According to DFT-r2SCAN, CaAu(SeO3)2 (C2/c) has an EFG tensor eigenvalue V_zz for Au of 20.0 ×10²¹ V/m² and an asymmetry parameter η of the Au EFG tensor of 0.51.
At the DFT-r2SCAN level, CsB3O5 (P212121) (at 300 K) shows a four-phonon scattering as a percentage of all scattering of heat-carrying phonons of 5 and a coherence contribution to lattice thermal conductivity in percent of 21.
At the DFT-r2SCAN level, monoclinic Rh-In compound Rh2In9 (P2_1/c) shows an E_hull of 4 meV atom⁻¹.
According to r2SCAN+rVV10 and r2SCAN, Ba3Al3P5 (R-3c) has a polaron-renormalised hole mass of 1.8 mₑ.
At the r2SCAN+U level, KCo(SeO4)2 (P-3) shows a calculated E_g^dir of 2.89 eV.
According to DFT-r2SCAN, ZnIn2SnO6 (R3) has a polaron-renormalised hole mass of 12 mₑ.
According to DFT-r2SCAN, orthorhombic CaCsO9P3 (Pnma) (at 300 K) has a median phonon mean free path for heat conduction of 10 nm and a median τ of heat-carrying phonons of 5.0 ps.
At the r2SCAN+U level, cubic copper manganese iron oxide (CuMnFe4O8) (F-43m) shows a net magnetization of 1.0 μB per atom.
According to DFT-r2SCAN, Ta2Ru3Pt3 (Pmmm) has an EFG tensor eigenvalue V_zz for Ta of 1.12 ×10²¹ V/m², an asymmetry parameter η of the Ta EFG tensor of 0.38, a magnitude of C_Q(Ta) of 85.8 MHz and a Ta NQR frequency ν_NQR (highest line) of 18.1 MHz.
According to r2SCAN+U shifted to the HSE06 gap, orthorhombic CeClF2 (Cmcm) has an E_onset (direct absorption, α = 1/μm) of 4.78 eV, a calculated E_onset − E_g of 0.05 eV, an E_onset (direct absorption, α = 10/μm) of 7.51 eV, an α_dir(589 nm) of 0.00 per μm and a η_max of an ideal 0.5 μm thick solar cell (direct transitions only) of 0.0 %.
At the r2SCAN+U level, CsHgUBr6 (P-31c) shows a magnitude of C_Q(Hg) of 20.4 MHz and a Hg NQR frequency ν_NQR (highest line) of 10.2 MHz.
According to DFT-r2SCAN, PdAuSe4 (P2/m) has an EFG tensor eigenvalue V_zz for Au of 26.9 ×10²¹ V/m², an asymmetry parameter η of the Au EFG tensor of 0.35, a magnitude of C_Q(Au) of 355 MHz and an Au NQR frequency ν_NQR (highest line) of 181 MHz.
According to r2SCAN+rVV10, a film of Bi(0001) on V-terminated V2AlC(0001) has a min(W_sep, 2γ_metal) of 0.51 J m-2.
At the DFT-r2SCAN level, BaIr2GaSi (P4/nmm) shows an EFG tensor eigenvalue V_zz for Ba of -0.22 ×10²¹ V/m², a magnitude of C_Q(Ba) of 1.23 MHz and a Ba NQR frequency ν_NQR (highest line) of 0.617 MHz.
According to DFT-HSE06, monoclinic CuPS3 (C2/m) has a calculated electronic band gap of 0.4 eV. In experiments on CuPS3 (P42/mnm), the band gap is 2.2 eV (298 K, UV-vis diffuse reflectance).
According to r2SCAN+rVV10 with HSE06 band edges, Cd2GeAs4(100) (Pnma) contacted by Tc(0001) (P6_3/mmc) (remark: this method failed a lab check: a barrier's change between two metals on one substrate) has a φ_Bn of 0.66 eV and a φ_Bp of 0.07 eV.